DFT results

crystal; space group; system; functional; volume per atom [Å³ per atom]; lab value
Cu₅Ga; Cmmm, No. 65; -; r2SCAN; 11.9; -
Zn₄SSe₃; I4̄2m, No. 121; +1% [001] uniaxial strain; PBEsol; 21.6; -
VNbC₂; Pmm2, No. 25; -; r2SCAN; 10.4; -
InAlAsSb; Pmm2, No. 25; +1.2% [010] uniaxial strain; PBEsol; 28.5; -
Ba₄Li₃AgSb₄; Imm2, No. 44; -; PET-OMat-S+D3(BJ) (machine-learned potential); 30.7; -
NaY₂AgSe₄; P2/m, No. 10; -3% [010] uniaxial strain; r2SCAN; 24.5; -
La₄O; Pm3̄m, No. 221; -2.4% (110) biaxial strain; TM; 26.6; -
Ca₃SiO; Imma, No. 74; -1.2% [010] uniaxial strain; r2SCAN+D4; 20.4; unstrained Ca3SiO (Pnma): volume = 20.98 Å³/atom (diffraction)
rubidium bisulfide (RbHS); Cmcm, No. 63; -1% (001) biaxial strain; BEEF-vdW; 27.6; -
BaZnSn; C2/m; -; PET-OMat-S (machine-learned potential); 30.0; BaZnSn (P63/mmc): volume = 31.37 Å³/atom (diffraction)
HfRh₃; R3̄m, No. 166; -; SevenNet-0 (machine-learned potential); 15.5; HfRh3 (Pm-3m): volume = 14.96 Å³/atom (diffraction)
TaNbPt₂Pd₈; C2/m, No. 12; -; PET-OMat-S (machine-learned potential); 15.6; -